Computed values

When CoPtNi2 in Pmm2, no. 25 is calculated with SevenNet-0 (machine-learned potential), the lowest optical phonon at the zone centre (negative if imaginary) is 98.79 cm⁻¹.

We ran DFT (PBEsol) on ferroelectric lithium niobate (remark: doubtful) and found that its mean electron mass is 1.31 m_e.

We ran DFT (PBE) on GeSi2N4 in Pm, no. 6 and found that its theoretical band gap is 3.76 eV.

We ran DFT-LDA on rutile GeO2 in P42/mnm and found that its lowest optical phonon at the zone centre (negative if imaginary) is 153.6 cm⁻¹, its mean electronic relative permittivity is 4.269 and its long-wavelength refractive index (mean over directions) is 2.066. As measured, GeO2 (P42/mnm) has an electronic permittivity of 4.1 (in the basal plane) and a refractive index of 2.05 (tetragonal, rutile).

When Na3HfF8 in Cmcm is calculated with SevenNet-l3i5+D3(BJ) (machine-learned potential), the energy of formation is -3.06 eV/atom.

We ran PBE+D3 on ordered AlP0.25Sb0.75 in Pmm2, no. 25 ((001)-plane biaxial strain: +2%, cell clamped out of plane) and found that its energy relative to the unstrained cell is 8.616 meV/atom and its mean in-plane stress, positive in tension is 2.437 GPa.

When beta-Fe2PO5 in I4_1/amd, no. 141 (under uniaxial strain of -0.5% in the [110] direction) is calculated with DFT (r2SCAN), the mean transverse strain is 0.181 %.

When GaAlO3 in R-3, no. 148 (at 4 GPa) is calculated with PET-OMAD-S (machine-learned potential), the volume is 9.0 Å³/atom.

When ordered Cd0.5Zn0.5S0.75Se0.25 in P3m1, no. 156 is calculated with DFT (PBEsol), the lowest optical phonon at the zone centre (negative if imaginary) is 26.05 cm⁻¹.

We ran DFT (PBE) on perovskite lanthanum vanadite in Pnma, no. 62 ((001) in-plane biaxial strain of +0.5%) and found that its lattice constant a is 5.622 Å, its lattice constant b is 7.923 Å, its lattice constant c is 5.520 Å, its density is 6.425 g/cm³, its mean distance to the nearest neighbour is 2.093 Å and its shortest distance from O to its first shell of neighbours is 2.012 Å. In experiments on LaVO3 (GdFeO3-type orthorhombic perovskite, Pnma), a = 5.555, b = 7.849, c = 5.553 Å (300 K, on the paper's own axes).

When Rb4MnCo3F12 in Cmmm, no. 65 is calculated with PBE+U, the lattice constant a is 8.499 Å, the lattice constant b is 16.65 Å and the lattice constant c is 4.217 Å.

We ran MACE-MPA-0 (machine-learned potential) on BP (boron phosphide) in Fm-3m, no. 225 and found that its volume is 10.3 Å³/atom. In experiments on BP (F-43m), the volume is 11.68 Å³/atom (diffraction).

We ran PET-OMAD-S+D3(BJ) (machine-learned potential) on 1T-hafnium diselenide in P-3m1, no. 164 ((0001)-plane biaxial strain: +1.6%, cell clamped out of plane) and found that its energy relative to the unstrained cell is 4.791 meV/atom and its mean in-plane stress, positive in tension is 2.095 GPa.

We ran DFT-LDA on Pb4Sn3Se7 in R-3m, no. 166 ((0001) in-plane biaxial strain of +1%) and found that its volume is 27.0 Å³/atom.

When BaCuF4 in Cmc21 (-2% uniaxial strain along [100]) is calculated with DFT (PBEsol), the theoretical band gap is 0.00 eV.

We ran r2SCAN+rVV10 on PbSnSSe in Amm2 and found that its energy of formation is -0.56 eV/atom.

When LaH2F in P6/mmm, no. 191 is calculated with DFT-LDA (remark: doubtful), the hole mass (harmonic mean over directions) is 0.172 m_e.

We ran vdW-DF-cx on 1T-TiTe2 in P-3m1 and found that its volume is 26.8 Å³/atom. Experimentally, TiTe2 (P-3m1) has a volume of 26.76 Å³/atom (diffraction).

We ran DFT (PBEsol) on WTa2N3 in P-6m2 (on the lattice of WMo2N3) and found that its mean distance to the nearest neighbour is 2.169 Å and its mean distance from the Ta site to its 6 nearest neighbours is 2.183 Å.

When LaTaO4 (lanthanum tantalate) in P-4m2, no. 115 (lattice fixed to that of YTaO4) is calculated with DFT (PBEsol), the lowest optical phonon at the zone centre (negative if imaginary) is -152.7 cm⁻¹.

When ordered PbHf0.5Ti0.5O3 in P4mm, no. 99 is calculated with DFT (PBEsol), the volume is 13.3 Å³/atom.

When Li2BiCl5 in I4/m, no. 87 is calculated with AM05, the volume is 25.4 Å³/atom.

When CuGaBr4 in C2/m, no. 12 is calculated with DFT-LDA (remark: doubtful: the gap is so narrow that the bands may be inverted), the hole mass (harmonic mean over directions) is 1.415 m_e.

When KScSn2O6 in P4/mmm, no. 123 is calculated with CHGNet 0.3.0 (machine-learned potential), the shear modulus (Hill average) is 33.79 GPa, the Young's modulus (Hill average) is 94.78 GPa, the elastic constant C11 is 312.9 GPa, the elastic constant C12 is 79.59 GPa, the elastic constant C13 is 90.83 GPa and the elastic constant C33 is 311.6 GPa.

When Ge3Si13 in Cm (+2% uniaxial strain along [100]) is calculated with DFT (PBE), the volume is 21.4 Å³/atom.

When CsRbMnH6 in F-43m, no. 216 (lattice fixed to that of CsKMnH6) is calculated with DFT (PBEsol), the bulk modulus is 17 GPa.

We ran DFT (PBEsol) on rock-salt ZrC in Fm-3m and found that its density of states within about 0.2 eV of the Fermi level is 0.153 states/eV per atom, its mean Fermi velocity is 5.575 10⁵ m/s, its shear modulus (Hill average) is 169.9 GPa, its Young's modulus (Hill average) is 411.3 GPa, its elastic constant C11 is 497.7 GPa and its elastic constant C12 is 106.1 GPa. When it is measured, the shear modulus is 163.5 GPa (isotropic average), the Young's modulus is 400 GPa (298 K), the C11 is 472 GPa (cubic, single crystal, 298 K) and the C12 is 100 GPa (rock salt (B1)).

We ran DFT (r2SCAN) on Co3Sn3Si in Cm, no. 8 ((001) in-plane biaxial strain of -1%) and found that its density of states within about 0.2 eV of the Fermi level is 0.518 states/eV per atom, its energy relative to the unstrained cell is 1.769 meV/atom and its mean in-plane stress, positive in tension is -1.755 GPa.

When ReSTe in F-43m is calculated with DFT (PBE), the energy of formation is -0.37 eV/atom.

When Na3SI in R3 (on the lattice of Ag3SI) is calculated with DFT (PBE), the hole mass (harmonic mean over directions) is 0.804 m_e, the shear modulus (Hill average) is 11.35 GPa, the Young's modulus (Hill average) is 31.49 GPa, the elastic constant C11 is 63.41 GPa and the elastic constant C12 is 37.19 GPa.

We ran GFN1-xTB (tight binding) on ordered Ge0.1Si0.9 in I-4m2, no. 119 and found that its hole mass (harmonic mean over directions) is 0.284 m_e, its shear modulus (Hill average) is 45.06 GPa, its Young's modulus (Hill average) is 114.5 GPa, its elastic constant C11 is 150.3 GPa and its elastic constant C12 is 38.40 GPa.

When Cu7MnAs4 in P-42m, no. 111 (at 1 GPa) is calculated with RPBE, the density of states within about 0.4 eV of the Fermi level is 0.344 states/eV per atom, the spin polarisation near the Fermi level is 27.03 % and the largest spin moment on one atom is 3.088 μB.